{"formula": "Li₃PS₂Se₂", "sg": "Fmm2, No. 42", "xc": "DFT (PBE)", "K0 [GPa]": 18}
{"formula": "Sn₂CGe", "sg": "R3m, No. 160", "xc": "PET-OMat-S (machine-learned potential)", "K0 [GPa]": 62}
{"formula": "ZrTaCl6", "sg": "Fm-3m", "xc": "SevenNet-0 (machine-learned potential)", "K0 [GPa]": 34}
{"formula": "CSi₉", "sg": "I-4m2, No. 119", "xc": "GFN1-xTB (tight binding)", "K0 [GPa]": 103}
{"formula": "PtCuGa₂", "sg": "P4/mmm, No. 123", "xc": "DFT (PBEsol)", "K0 [GPa]": 150}
{"formula": "NbW₆", "sg": "Fmmm, No. 69", "xc": "PET-OMat-S (machine-learned potential)", "K0 [GPa]": 275}
{"formula": "TiNbMo₄", "sg": "P2/m, No. 10", "xc": "PET-OMAD-S (machine-learned potential)", "K0 [GPa]": 213}
{"formula": "ordered Na₀.₅Li₀.₅S", "sg": "P3m1, No. 156", "case": "P3m1 configuration, 75% heteroatomic pairs", "xc": "MACE-MPA-0 (machine-learned potential)", "K0 [GPa]": 26}
{"formula": "IrCu₃", "sg": "R-3m, No. 166", "xc": "SevenNet-0 (machine-learned potential)", "K0 [GPa]": 169}
{"formula": "TaNbS5", "sg": "P2/m", "xc": "DFT (PBEsol)", "K0 [GPa]": 80}
{"formula": "GaAl4As5", "sg": "Cm", "xc": "MACE-MPA-0 (machine-learned potential)", "K0 [GPa]": 81}
{"formula": "CSi2N4", "sg": "P21/m", "xc": "GFN1-xTB (tight binding)", "K0 [GPa]": 249}
{"formula": "Co₂NiAg", "sg": "R3m, No. 160", "xc": "MACE-MPA-0 (machine-learned potential)", "K0 [GPa]": 154}
{"formula": "AuAg", "sg": "R-3m", "xc": "EAM (force field)", "K0 [GPa]": 138}
{"formula": "rock salt zinc oxide", "sg": "Fm-3m, No. 225", "xc": "PET-OMat-S (machine-learned potential)", "K0 [GPa]": 160, "experiment": "bulk modulus 194 GPa (powder, 300 K, high-pressure X-ray diffraction)"}
{"formula": "MoSSe", "sg": "P-6m2, No. 187", "xc": "r2SCAN+D3(BJ)-ATM", "K0 [GPa]": 51}